First-principles data

[HSEsol] RbKTc2O8 (space group I-4): theoretical bandgap energy = 4.84 eV
[DFT-r2SCAN] Cs2Y2Hg2Se5S (space group Amm2): theoretical bandgap energy = 1.91 eV
[DFT-PBEsol] Ir4Al3Ga (space group Im-3m): theoretical bandgap energy = 0.00 eV
[PBE0@PBE] TaNbO5(010) slab (space group Cm), 9.6 Å thick film: theoretical bandgap energy = 4.80 eV
[GFN1-xTB (tight binding)] bromargyrite (AgBr): theoretical bandgap energy = 1.80 eV [expt.: band gap 2.7 eV (indirect)]
[HSE06@PBE] SnGeSi6O16 (space group Immm): theoretical bandgap energy = 5.63 eV
[DFT-PBE] W3Mo2(010) slab (space group Fmmm), 9.0 Å thick film: theoretical bandgap energy = 0.00 eV
[DFT-PBE] Cd3SeTe2 (space group P3m1): theoretical bandgap energy = 0.25 eV
[HSE06@PBE] WS2 (space group P63/mmc): theoretical bandgap energy = 1.33 eV [expt.: band gap 1.4 eV (layered van der Waals crystal, 300 K, ionic liquid-gated ambipolar transistor transfer curves)]
[HSE06@PBE] BiSbSTe2 (space group R3m), freestanding sheet, 2-layer: theoretical bandgap energy = 0.77 eV
[DFT-HSE06] GaAl2PAs2 (space group Cm): theoretical bandgap energy = 2.10 eV
[HSE06@PBE] YAlO3 (space group R-3c), (11-20) surface, 7.9 Å film: theoretical bandgap energy = 5.66 eV
[DFT-PBEsol] CaAgNiP2(100) slab (space group I-4m2), 8.1 Å thick film: theoretical bandgap energy = 0.00 eV
[TPSS] ZrVS8 (space group P422): theoretical bandgap energy = 0.00 eV
[PBE+D3(BJ)] hcp Zn (space group P63/mmc), (0001) surface, 4.9 Å film: theoretical bandgap energy = 0.00 eV [expt.: bulk Zn (P63/mmc): band gap 0 eV (a metal, no gap)]
[DFT-HSE06] AgCrTe2 (space group P-3m1): theoretical bandgap energy = 0.00 eV
[DFT (LDA)] MnBi2Te4 (space group R-3m), freestanding sheet, 1 monolayer: theoretical bandgap energy = 0.35 eV [expt.: MnBi2Te4 (R-3m): band gap 0.06 eV (film, 2 layers, 7 eV laser ARPES)]
[HSE06@PBE] Zn2GeP2Cl2 (space group C2): theoretical bandgap energy = 0.94 eV
[DFT-PBEsol] WN(10-10) slab (space group P63mc), 5.0 Å thick film: theoretical bandgap energy = 0.00 eV
[PBE0@PBE] t-HfO2(100) slab, 8.9 Å thick film: theoretical bandgap energy = 5.62 eV [expt.: HfO2 (phase not stated): band gap 6.0 eV (gate oxide)]
[HSEsol] hexagonal ZnSe: theoretical bandgap energy = 2.44 eV [expt.: band gap 2.83 eV (wurtzite)]
[PBE0@PBE] InGa2AlO6 (space group R3): theoretical bandgap energy = 5.09 eV
[PBE0@PBE] 2H-SnS2: theoretical bandgap energy = 2.75 eV [expt.: band gap 2.22 eV (CdI2 type, single crystal, 300 K, indirect, allowed transitions, optical absorption)]
[HSE06@PBE] As2Se3 (space group C2/m): theoretical bandgap energy = 1.14 eV [expt.: As2Se3 (amorphous): optical gap 1.76 eV (300 K, liquid quenched)]
[DFT-HSE06] wakefieldite (YVO4), (110) slab, 7.5 Å thick film: theoretical bandgap energy = 4.25 eV [expt.: bulk YVO4 (zircon, I41/amd): band gap 3.8 eV (single crystal, optical absorption and reflectance)]
[DFT-PBEsol] Ag2PdSn(010) slab (space group P21/m), 7.0 Å thick film: theoretical bandgap energy = 0.00 eV
[DFT-PBEsol] Pb4S3Se (space group R-3m): theoretical bandgap energy = 0.18 eV
[HSE06@PBE] SnGeO4(100) slab (space group I-4m2), 5.9 Å thick film: theoretical bandgap energy = 2.96 eV
[DFT-PBE] PdSeS(010) slab (space group P21/c), 5.8 Å thick film: theoretical bandgap energy = 0.54 eV [expt.: bulk PdSeS (PdS2 type): band gap 0.65 eV]
[DFT-PBEsol] Sc4AlN5 (space group C2/m), (110) surface, 8.8 Å film: theoretical bandgap energy = 0.67 eV
[DFT-r2SCAN] Ta3Cl8, freestanding sheet: theoretical bandgap energy = 0.00 eV
[MS2] wurtzite SiGe(11-20) slab (space group P63mc), H-passivated thin film, t = 9.9 Å: theoretical bandgap energy = 1.73 eV [expt.: Si0.5Ge0.5 (alloy, amorphous): optical gap 1.43 eV (film, hydrogenated a-Si,Ge:H, about 50 at.% Ge, magnetron sputtered, Tauc plot)]